Simulation summary

Li2Al2Se3Te (C2) | DFT (r2SCAN) | density ρ 3.616 g/cc | average nearest-neighbor distance 2.466 Å | length of lattice vector a 12.42 Å | length of lattice vector b 5.949 Å | c 6.067 Å | interaxial angle β in the conventional cell 117.7 degrees
Cd1 Ni4 Yb1 (F-43m), -3% biaxial strain in (111), no Poisson relaxation | DFT-PBEsol | lowest zone-center optical phonon frequency (negative if imaginary) 139.5 1/cm
cubic strontium chloride, +1.2% (111) biaxial strain | HSE03 | theoretical minimum direct energy gap 6.575 eV [lab value: unstrained SrCl2 (Fm-3m): band gap = 7.5 eV (Cl K and L2)]
Br2 Cd1 Cl1 Rb1 (P21/m), +1.5% (001) biaxial strain | DFT-PBEsol | ε(0) 9.1
Cu2 Li1 Pt1 Ti8 (C2/m) | DFT (r2SCAN) | density ρ 6.330 g/cc | average nearest-neighbor distance 2.706 Å | length of lattice vector a 8.417 Å | length of lattice vector b 8.432 Å | c 5.663 Å | interaxial angle β in the conventional cell 111.7 degrees
Br1 Cs2 F5 K1 Mo1 (I4mm), +3% biaxial strain in (001), no Poisson relaxation | r2SCAN+D3(BJ)-ATM | magnetic moment per atom 0.30 Bohr magnetons per atom
Al1 As3 Ga7 N5 (P3m1) | DFT (r2SCAN) | heat of formation -0.31 eV per atom
scandium niobate (ScNbO4) (C2/m) | DFT-PBEsol | static refractive index n(0) averaged over directions 2.163
Ca3 Nb1 O9 Sn2 (P-3m1) | hybrid DFT (HSE06) (remark: doubtful: a missing or small moment may come from starting with too little spin, or none) | theoretical band-gap energy 0.00 eV
LiH (R3m), -1.5% biaxial strain in the (0001) plane | DFT (r2SCAN) | atomic volume 7.9 Å3/atom [lab value: unstrained LiH (Fm-3m): volume = 8.45 Å³/atom (diffraction)]
Ag1 Gd1 O2 (R-3m) | DFT (r2SCAN) | atomic volume 17.2 Å3/atom
dimanganese arsenide (Mn2As) (P4/nmm), [100] axis strained by +3%, remaining dimensions unchanged | hybrid DFT (HSE06) | theoretical band-gap energy 0.00 eV
Ga3GeCN3 (Pm) | HSE12 | theoretical band-gap energy 3.64 eV
Cd3 S2 Se1 Te1 Zn1 (Cm) | PET-OMat-S (machine-learned potential) | bulk elastic modulus 47 GPa
In1 Zr2 (P63/mmc) | vdW-DF-cx | theoretical band-gap energy 0.00 eV
Al1 Ga1 N1 Sb1 (Pmn21) | vdW-DF-C09 | density of states within about 0.2 eV of the Fermi energy 0.286 states/eV per atom